Calculated properties

Task: estimate the DFT-r2SCAN result for Cu8Al3 (C2/m).
Answer: average volume per atom 12.1 Å3/atom

Q: What does PBEsol+D3 give for Si2H2Cl4 (P21/c)?
A: The average volume per atom is 20.6 Å3/atom.

Task: estimate the DFT-PBEsol result for Nb5MoCo4 (P4/mmm, #123).
Answer: average volume per atom 14.2 Å3/atom

Task: estimate the DFT-r2SCAN result for La2YScO6 (P21/c).
Answer: average volume per atom 14.3 Å3/atom

Task: estimate the DFT-r2SCAN result for Ga5Al2P3Sb4 (R3m, #160).
Answer: average volume per atom 25.1 Å3/atom

Task: estimate the PET-MAD-S 1.6+D3(BJ) (machine-learned potential) result for Li4Sc2Al2Se3S5 (P1, #1).
Answer: average volume per atom 22.2 Å3/atom

Q: What does DFT (LDA) give for NpSn3 (Pm-3m, #221) (+4.5% (001) biaxial strain)?
A: The average volume per atom is 24.2 Å3/atom.
When unstrained NpSn3 (Pm-3m) is measured, the volume is 24.77 Å³/atom (diffraction).

Q: What does SevenNet-0 (machine-learned potential) give for Pt2Ni3TiAl6 (Amm2, #38) (+1.5% strain applied along the [100] axis) (remark: doubtful: it relaxed to a cell whose proportions differ from the given one's by over 8%)?
A: The average volume per atom is 13.7 Å3/atom.

Task: estimate the DFT-PBEsol result for Ti3Pd4Si4 (Immm, #71).
Answer: average volume per atom 14.7 Å3/atom

Task: estimate the DFT-r2SCAN result for CrAs2 (Pnnm, #58) (remark: not the ground state).
Answer: average volume per atom 18.4 Å3/atom

Q: What does DFT-HSE06 give for Sr3CoC3P2N (Pm)?
A: The average volume per atom is 21.0 Å3/atom.

Q: What does DFT-PBEsol give for AgNi2IO6 (R3, #146) (-2% (0001) biaxial strain) (remark: not the ground state)?
A: The average volume per atom is 11.2 Å3/atom.

Q: What does DFT-PBEsol give for Zr4Ti2BSb2 (Amm2, #38) (+1% (100) biaxial strain)?
A: The average volume per atom is 18.9 Å3/atom.

Q: What does r²SCAN+SOC give for Mo2NiPt (Pmm2, #25) (at 2 GPa)?
A: The average volume per atom is 14.0 Å3/atom.

Q: What does PET-OMat-S (machine-learned potential) give for Co6PdPt3Ni4 (P1, #1)?
A: The average volume per atom is 12.3 Å3/atom.

Q: What does DFT-r2SCAN give for Sr3TiAl2O9 (P-3m1, #164) (+3% strain applied along the [0001] axis)?
A: The average volume per atom is 11.5 Å3/atom.